Task: estimate the r2SCAN+rVV10 result for a Pd₃AgBi(311̄) slab (space group #8).
Answer: surface energy 1.2 J/m2

Task: estimate the r2SCAN+rVV10 result for Ca₄Al₂Si₂O₁₁ (space group #167).
Answer: volume 11 Å³/atom

Task: estimate the r2SCAN+DMFT at 600 K with a fixed double counting, paramagnetic, from the conductivity under 0.5 eV result for MnFe₄Ga (space group #2).
Answer: plasma energy of the conductivity under 0.5 eV by DMFT 4.14 eV

Task: estimate the r2SCAN+rVV10 result for B2 NdMg.
Answer: density 4.80 g/cm³, energy above competing phases -15 meV/atom and states at Fermi level 1.05 per eV per atom

Task: estimate the HSE06, on the structure from r2SCAN+U, of the electrons alone, at long wavelengths result for LiMo2O4 (space group Imma).
Answer: refractive index in HSE06 2.463 and birefringence in HSE06 0.170

Task: estimate the PBEsol, with independent particles result for HfRuGa (space group #189) (gap: HSE06).
Answer: thickness for an optical density of 3 at 193 nm 51 nm, film's refractive index n at 193 nm 1.75 and film's extinction coefficient k at 193 nm 2.09

Task: estimate the r2SCAN+rVV10 result for an YThAs₂(100) slab (space group #141).
Answer: work function 3.1 eV

Task: estimate the DFT (r2SCAN) result for Gd₃AlO₆ (space group #2).
Answer: largest atomic moment 6.85 μB, magnetisation 0.00 T and lead of parallel spins over the best other order -4 meV per magnetic atom

Task: estimate the DFT (r2SCAN) result for Ca3AlN3 (space group P21/c).
Answer: static dielectric constant 18

Q: What does HSE06+D3 give for La₃AlS₆ (space group #36)?
A: The magnetic moment is 0.0 μB/atom.

Task: estimate the DFT (r2SCAN) result for a Sr₃CrS₅(202̄1) slab (space group #193) (remark: perhaps lowered by a distortion).
Answer: surface energy 0.6 J/m2

In the lab, KAg2PS4 (I-42m) shows a volume of 22.56 Å³/atom (diffraction).
Task: estimate the r2SCAN+rVV10 result for KAg₂PS₄ (space group #121).
Answer: volume 22 Å³/atom

Task: estimate the DFT (r2SCAN) result for Sr₃Rh₂ (space group #148).
Answer: density 5.29 g/cm³, energy above competing phases 61 meV/atom, cohesive energy 3.41 eV/atom and states at Fermi level 0.58 per eV per atom

Q: What does isotropic Eliashberg theory in r2SCAN give for Nd₂MgGe₂ (space group #127)?
A: The superconducting temperature by isotropic Eliashberg theory is 0.0 K.

Task: estimate the DFT (r2SCAN) result for a La₂Cu₂Sn(211) slab (space group #127).
Answer: work function 3.2 eV

Task: estimate the r2SCAN+rVV10 result for the (111) surface of YScSe3 (space group Pnma).
Answer: surface energy 0.9 J/m2

Task: estimate the hybrid DFT (HSE06) result for AuSbSe (space group Pca21).
Answer: calculated least direct gap 0.95 eV

Task: estimate the DD-r2SCANH with spin-orbit coupling result for beta-barium orthotitanate.
Answer: calculated band gap 7.0 eV

In the lab, Ca5(BO3)3F (Cm) shows a volume of 12.59 Å³/atom (diffraction).
Task: estimate the r2SCANh result for Ca5(BO3)3F (space group Cm).
Answer: volume 13 Å³/atom

Q: What does DFT (r2SCAN) give for orthorhombic ruthenium diboride?
A: The formation energy is -0.3 eV/atom.

Q: What does r2SCAN+U+rVV10 give for LiAlTiO₄ (space group #74)?
A: The lattice thermal conductivity along a at 300 K by the Boltzmann equation in r2SCAN+U is 8.36 W/(m K), the lattice thermal conductivity along b at 300 K by the Boltzmann equation in r2SCAN+U is 13.90 W/(m K), the lattice thermal conductivity along c at 300 K by the Boltzmann equation in r2SCAN+U is 7.58 W/(m K), the share of the heat-carrying phonons' scattering that is by four-phonon collisions at 300 K by the Boltzmann equation in r2SCAN+U is 13.3 %, the free path beyond which half of the heat is carried at 300 K by the Boltzmann equation in r2SCAN+U is 14.9 nm and the mean lattice thermal conductivity with one isotope of each element at 300 K by the Boltzmann equation in r2SCAN+U is 10.04 W/(m K).

Task: estimate the DFT (r2SCAN) result for BaNi2P2 (space group I4/mmm).
Answer: magnetic moment 0.0 μB/atom

Task: estimate the r2SCAN+rVV10 result for NaTl (space group Cmcm) (remark: with spin-orbit coupling).
Answer: energy above competing phases 65 meV/atom

In experiments on Li3Sb (Fm-3m), the thermal conductivity is 2 W/(m K) (polycrystal, 98% dense, 300 K, less the electrons' part, laser flash with Dulong-Petit heat capacity).
Task: estimate the r2SCAN+rVV10 result for lithium antimonide (Li₃Sb) (space group #194).
Answer: lattice thermal conductivity along a at 300 K by the Boltzmann equation in r2SCAN 3.14 W/(m K), lattice thermal conductivity along b at 300 K by the Boltzmann equation in r2SCAN 3.14 W/(m K), lattice thermal conductivity along c at 300 K by the Boltzmann equation in r2SCAN 2.84 W/(m K), free path beyond which half of the heat is carried at 300 K by the Boltzmann equation in r2SCAN 19.9 nm, mean lattice thermal conductivity with one isotope of each element at 300 K by the Boltzmann equation in r2SCAN 3.07 W/(m K) and share of the heat-carrying phonons' scattering that is by four-phonon collisions at 300 K by the Boltzmann equation in r2SCAN 13.5 %

Q: What does a thermal average over PBEsol's bands (fitted to HSE06's) give for SnGe₂O₆ (space group #136) (carriers: electrons)?
A: The electrons' conductivity mass on HSE06's bands is 0.258 mₑ.

Task: estimate the hybrid DFT (HSE06) result for Ga₄GeSb₂Se (space group #121).
Answer: calculated band gap 0.7 eV

Q: What does DFT (r2SCAN) give for ThTaN₃ (space group #62)?
A: The density is 11.53 g/cm³, the energy above competing phases is -174 meV/atom and the cohesive energy is 7.34 eV/atom.

Q: What does the Bethe-Salpeter equation for an X-ray absorption spectrum (on r2SCAN's bands) give for ZnAlON (space group #29)?
A: The cross-section at the first peak of the N K edge by the Bethe-Salpeter equation is 1.84 Mb.

Task: estimate the optB86b-vdW result for platinum sesquisulfide (Pt₂S₃) (space group #166).
Answer: density 9.02 g/cm³, energy above competing phases 48 meV/atom and states at Fermi level 0.23 per eV per atom

Task: estimate the DFT-PBEsol result for SrGeTeO6 (space group P312).
Answer: formation energy -1.9 eV/atom

Task: estimate the HSE06, on the structure from r2SCAN, of the electrons alone, at long wavelengths result for gadolinium chromite (GdCrO₃) (space group #62).
Answer: birefringence in HSE06 0.027 and refractive index in HSE06 2.181

Q: What does hybrid DFT (HSE06) give for CdHfO3 (space group R-3)?
A: The calculated band gap is 4.6 eV.